crystal & space group & case & method & remark & result & measured \\
\hline
inverse perovskite InSc3N & - & - & r²SCAN+SOC & - & volume 18 Å³ per atom & volume = 17.60 Å³/atom (diffraction) \\
ordered Sr0.5Ca0.5O & #166 & - & r2SCAN & - & volume 16 Å³ per atom & - \\
Cu3AsS4 & I-42m & +3% uniaxial strain along [100] & BEEF-vdW & - & density of states within about 0.2 eV of the Fermi level 0.121 states/eV per atom & - \\
BeLi2GeSe4 & #82 & - & PBEsol & without LO-TO splitting & highest zone-center phonon frequency 494 cm⁻¹ & - \\
HgVBr4 & #12 & - & r²SCAN+D3(BJ) & not the ground state; without LO-TO splitting & highest zone-center phonon frequency 232 cm⁻¹ & - \\
Cu3V & #139 & - & HSE03 & - & volume 12 Å³ per atom & - \\
Si2Te3 & P-31m & - & HSE06 & - & density of states within about 0.4 eV of the Fermi level 0.265 states/eV per atom & - \\
Fr2PI4Br & I4mm & - & PET-MAD-S 1.6 (machine-learned potential) & - & shear modulus (Hill average) 5.63 GPa; Young's modulus (Hill average) 14.48 GPa; elastic constant C11 16.95 GPa; elastic constant C12 6.72 GPa; elastic constant C13 9.30 GPa; elastic constant C33 16.54 GPa & - \\
ordered CdSn0.5Ge0.5P2 & #82 & - & optB88-vdW & - & theoretical band gap 0.3 eV & - \\
Bi2IrLiO6 & #146 & -3.6% biaxial strain in the (11-20) plane & r2SCAN & - & density of states within about 0.2 eV of the Fermi level 0.449 states/eV per atom; energy relative to the unstrained cell 13.77 meV/atom; mean in-plane stress, positive in tension -5.059 GPa & - \\
CuLaSi & #119 & - & PBEsol & - & resistivity at 300 K 98 μΩ cm & - \\
ordered CaAuP0.5Sb0.5 & #156 & - & HSEsol+SOC & - & volume 22 Å³ per atom & - \\
ZnRb2Cl2Br2 & #139 & - & LDA & - & mean electron effective mass 0.43 electron masses & - \\
Bi3S3O2 & #139 & +2.4% biaxial strain in the (001) plane & HSE06+D3(BJ) & - & volume 20 Å³ per atom & unstrained Bi3S3O2 (I4/mmm): volume = 20.31 Å³/atom (diffraction) \\
polar orthorhombic ZrO2 & - & +1.2% shear strain between [001] and [010] & r2SCAN & - & lowest optical phonon at the zone centre (negative if imaginary) 120.7 cm⁻¹; mean electronic relative permittivity 5.038; long-wavelength refractive index (mean over directions) 2.245 & unstrained ZrO2 (phase not stated): electronic permittivity = 4.8 (from refractive index squared), refractive index = 2.13 \\
ordered In0.25Al0.5Ga0.25Te0.25Se0.75 & #8 & - & HSE06+D3(BJ) & - & volume 26 Å³ per atom & - \\
AgIn3As2S2 & P-4m2 & at 4.5 GPa & MN15 & - & theoretical band gap 2.2 eV & - \\
PdRhSc2 & #123 & - & r²SCAN+rVV10 & - & density of states within about 0.2 eV of the Fermi level 0.489 states/eV per atom; mean Fermi velocity 5.644 10⁵ m/s & - \\
HfGeS & #129 & - & PBEsol & - & density 9.300 g/cm³; mean distance to the nearest neighbour 2.622 Å; lattice constant a 3.584 Å; lattice constant c 7.874 Å; mean distance from the S site to its 5 nearest neighbours 2.674 Å & density = 9.09 g/cm³ (tetragonal, X-ray density), a = 3.61, c = 7.94 Å (diffraction) \\
La2Mg & #63 & +1% biaxial strain in the (001) plane, other dimensions held & SevenNet-l3i5 (machine-learned potential) & - & lowest optical phonon at the zone centre (negative if imaginary) 25.08 cm⁻¹ & - \\
RbKTe & #216 & - & WC & - & shear modulus (Hill average) 6.19 GPa; Young's modulus (Hill average) 16.15 GPa; elastic constant C11 23.56 GPa; elastic constant C12 8.78 GPa; elastic constant C44 5.50 GPa & - \\
ordered Cd0.2Zn0.8Se0.8Te0.2 & #160 & -1.6% biaxial strain in the (11-20) plane & Stillinger-Weber (force field) & - & lowest optical phonon at the zone centre (negative if imaginary) 37.43 cm⁻¹ & - \\
Ca6PdSb2Au3 & #71 & - & AM05 & doubtful: it includes the strain energy of another functional's geometry & formation energy -0.8 eV per atom & - \\
MoSnTe4 & #187 & - & rVV10 & - & volume 30 Å³ per atom & - \\
ordered In0.5Al0.5As0.25Sb0.75 & #25 & - & PBEsol & - & bulk modulus 51 GPa & - \\
SnPb3S4 & #166 & at 2 GPa & LDA & without LO-TO splitting & highest zone-center phonon frequency 245 cm⁻¹ & - \\
ordered Mg0.5Cd0.5Se & #115 & -1.2% biaxial strain in the (001) plane & LDA & - & theoretical band gap 1.5 eV & - \\
NiMoTi2 & #123 & - & WC & - & density of states within about 0.2 eV of the Fermi level 0.936 states/eV per atom & - \\
NbW & Cmme & - & r2SCAN & - & density 13.65 g/cm³; mean distance to the nearest neighbour 2.749 Å; lattice constant a 3.218 Å; lattice constant b 4.561 Å; lattice constant c 9.178 Å; mean distance from the Nb site to its 14 nearest neighbours 3.009 Å & - \\
Ag2AcBS4 & #23 & - & PBEsol & - & bulk modulus 80 GPa & - \\
NiPd5 & #123 & - & PBEsol & - & density 11.74 g/cm³; mean distance to the nearest neighbour 2.640 Å; lattice constant a 2.714 Å; lattice constant c 11.34 Å; mean distance from the Pd site to its 12 nearest neighbours 2.719 Å & - \\
LuLaCs2S4 & #164 & - & PET-MAD-S 1.6+D3(BJ) (machine-learned potential) & - & formation energy -2.2 eV per atom & - \\